Compound, Symmetry, Case, experiment, Method, E_f [eV per atom]
YAl2AsSe6, P1, -, -, r²SCAN+rVV10, -1.04
AcPdGe, #187, -, -, r²SCAN, -0.96
Ba2BiTaO6, R-3, -, -, r²SCAN, -2.77
ScZrTc, #107, -, -, r²SCAN+rVV10, -0.24
Li2HgSe2, #12, -, -, r²SCAN+rVV10, -0.92
Rb2In5As, P4/nmm, -, -, r²SCAN, -0.32
CaPt3Si2, #12, -, -, r²SCAN, -0.95
Ba5In5Bi, #187, -, -, GGA-PBE, -0.56
CsAu, P-62m, -, -, r²SCAN+rVV10, -0.23
post-perovskite CaTiO3, Cmcm, no spin, CaTiO3 (Pnma): formation enthalpy = -3.4422 eV/atom (298 K), r²SCAN, -3.38
tin, #225, -, "Sn (grey, Fd-3m): formation enthalpy = -2.09 kJ/mol (298 K, relative to white Sn)", r²SCAN, 0.25
MgHfIr2, #123, -, -, r²SCAN, -0.87
ZrAsTe, #129, -, -, r²SCAN+rVV10, -1.00
CsAu(OH)2, C2, -, -, r²SCAN, -1.01
Zn5Ga, #65, -, -, r²SCAN, 0.05
Tc2RuC, #187, -, -, r²SCAN, -0.04
LiNbNiZn, #216, -, -, GGA-PBE, -0.14
L12 TiPd3, -, -, TiPd3 (P63/mmc): formation enthalpy = -260 kJ/mol, r²SCAN, -0.65
potassium scandium diphosphate, #146, -, -, r²SCAN, -2.84
KDyTi2O6, Pmc21, -, -, r²SCAN, -3.33
potassium tetrasilicate, #19, -, "K2Si4O9 (phase not stated): formation enthalpy = -1035 kcal/mol (298 K, crystalline, from the elements)", r²SCAN, -2.81
HfTa15O35, #38, -, -, r²SCAN, -2.95
ScHfN2, #166, -, -, r²SCAN, -2.11
AcI, Fm-3m, -, -, r²SCAN, -0.92
double perovskite Ba2ScTaO6, Fm-3m, -, -, HSE06+D3, -3.44
BaPd2SbAs, #107, -, -, r²SCAN+rVV10, -0.84
Cs4O, #217, -, -, r²SCAN, -0.69
indium antimonate, #13, -, -, r²SCAN, -1.71
Ca2AgGa, Fm-3m, -, -, GGA-PBE, -0.37
YPd2Bi, Fm-3m, -, -, r²SCAN+rVV10, -0.78
PtHfSe2S2, #166, -, -, r²SCAN+D4, -1.12
Mg(OH)F, Pmn21, -, -, r²SCAN, -2.61